Q: What does optB86b-vdW give for Ni3PdIn2 [P-6m2]?
A: The volume is 16.2 Å³/atom.

Task: estimate the GGA-PBEsol result for rock-salt yttrium monoarsenide.
Answer: volume 23.7 Å³/atom
In the lab, YAs (Fm-3m) shows a volume of 24.21 Å³/atom (diffraction).

Task: estimate the GGA-PBEsol result for ordered Zn0.5Cd0.5Se [P-4m2].
Answer: volume 25.2 Å³/atom

Q: What does GGA-PBE give for rock-salt strontium monotelluride [Fm-3m] (+1.2% (110) biaxial strain)?
A: The volume is 38.6 Å³/atom.

Q: What does PET-OMAD-S (machine-learned potential) give for Al3PN2 [P3m1]?
A: The volume is 13.2 Å³/atom.

Q: What does BLYP give for CaGaC [P4/nmm]?
A: The volume is 18.9 Å³/atom.

Q: What does GGA-PBE give for sodium indate (NaInO2) [R-3m]?
A: The volume is 15.8 Å³/atom.

Task: estimate the optB88-vdW result for wurtzite silver monobromide.
Answer: volume 31.3 Å³/atom
When AgBr (Fm-3m) is measured, the volume is 24.04 Å³/atom (diffraction).

Q: What does GGA-PBEsol give for L1₂-ordered AgPd3?
A: The volume is 15.0 Å³/atom.

Q: What does GGA-PBEsol give for W3Ag [Pm-3m]?
A: The volume is 15.6 Å³/atom.

Task: estimate the GGA-PBE result for Nb2TiC3 [P-3m1].
Answer: volume 10.9 Å³/atom

Q: What does GGA-PBE give for AuCu I (at 3 GPa)?
A: The volume is 14.7 Å³/atom.
Measurements on AuCu (P4/mmm) at ambient pressure find a volume of 14.39 Å³/atom (diffraction).